First-principles data

1. rutile-type F2Fe: r2SCAN0 computed VBM–CBM gap 4.7 eV
2. CdO4Pb3, sheet, isotropic in-plane strain of +2.4%: HSE06@PBE computed VBM–CBM gap 2.5 eV
3. akimotoite (MgSiO3) (R-3), at 2.5 GPa: HSE06@PBE computed VBM–CBM gap 8.3 eV [experiment: MgSiO3 (enstatite, Pbca) at ambient pressure: band gap = 8.8 eV (300 K, normal-incidence specular reflectance)]
4. C15 Co2Ti: revTPSS computed VBM–CBM gap 0.0 eV
5. WO3 (Pm-3m), +0.5% biaxial strain in the (001) plane: PBEsol computed VBM–CBM gap 0.5 eV [experiment: WO3 (P21/c): band gap = 2.8 eV (n-type)]
6. rock-salt FNa, (111) in-plane biaxial strain of -0.75%: GW (G₀W₀@PBE) computed VBM–CBM gap 10.7 eV [experiment: unstrained FNa (NaCl structure, Fm-3m): band gap = 11.6 eV]
7. rock-salt AgBr, (111) in-plane biaxial strain of +0.5%: GW (G₀W₀@LDA) computed VBM–CBM gap 1.9 eV [experiment: unstrained AgBr (Fm-3m): band gap = 2.5 eV (powder, UV-vis diffuse reflectance)]
8. BaBi2Ni2O (P4/mmm): PBEsol (remark: doubtful) computed VBM–CBM gap 0.0 eV